Task: estimate the SevenNet-0 (machine-learned potential) result for FeO₆Pb₂Ta in Fm3̄m (remark: not the ground state).
Answer: volume 13.2 Å³ per atom

Q: What does GW (G0W0 from PBEsol) give for Al₄AsP₃ in Pm?
A: The calculated smallest direct gap is 2.521 eV.

Q: What does HSE06@PBE give for β-Si3N4 in P63/m (+0.75% shear strain between [11-20] and [1-100])?
A: The calculated smallest direct gap is 5.958 eV.
In the lab, unstrained Si3N4 (cubic spinel, Fd-3m) shows a band gap of 4.8 eV (powder, soft X-ray absorption and emission spectroscopy).

Task: estimate the DFT-PBEsol result for AsIn in P6₃mc (using the InSb cell parameters).
Answer: mean distance to the nearest neighbour 2.814 Å and mean distance from the As site to its 4 nearest neighbours 2.820 Å

Q: What does DFT (LDA) give for Ge₂Si₂TaTi in F222?
A: The density of states within about 0.2 eV of the Fermi level is 0.274 states/eV per atom.

Task: estimate the DFT-PBEsol result for O₆TeW in P4/mbm.
Answer: volume 13.1 Å³ per atom

Q: What does PET-OMAD-S+D3(BJ) (machine-learned potential) give for Cl₃Cs₂I₃Pb₂ in Pmm2?
A: The lowest optical phonon at the zone centre (negative if imaginary) is -28.35 cm⁻¹.

Task: estimate the mBJ result for HfSi3C4 in P3m1 (at 3 GPa).
Answer: electron effective mass 0.55 electron masses